In experiments on TaPO5 (P21/c), the volume is 14.08 Å³/atom (diffraction). Within PBEsol, TaPO5 (space group C2/c) is found to have a V/N of 12.9 A^3/atom.

Within PBEsol, AlGa3P4 (space group #215) is found to have a V/N of 20.2 A^3/atom.

Experimentally, K3NaSe2O8 (P-3m1) has a volume of 16.29 Å³/atom (diffraction). Within r2SCAN+rVV10, trigonal K3NaSe2O8 is found to have a V/N of 15.3 A^3/atom.

Ga5As2Sb3 (space group #44) was studied in PET-OMat-S (machine-learned potential), where its V/N equals 27.4 A^3/atom.

Measurements on Se (P21/c) find a volume of 29.25 Å³/atom (150 K, diffraction). Se (space group #5) was studied in LDA, where its V/N equals 23.1 A^3/atom.

WMoGe2Si2 (space group #65) was studied in PET-MAD-S 1.6 (machine-learned potential), where its V/N equals 14.2 A^3/atom.

BaSrF4 (space group #129) was studied in PBEsol, where its V/N equals 17.7 A^3/atom.

ZrTi2VSi4 (space group Pmmm) was studied in PBEsol, where its V/N equals 14.6 A^3/atom.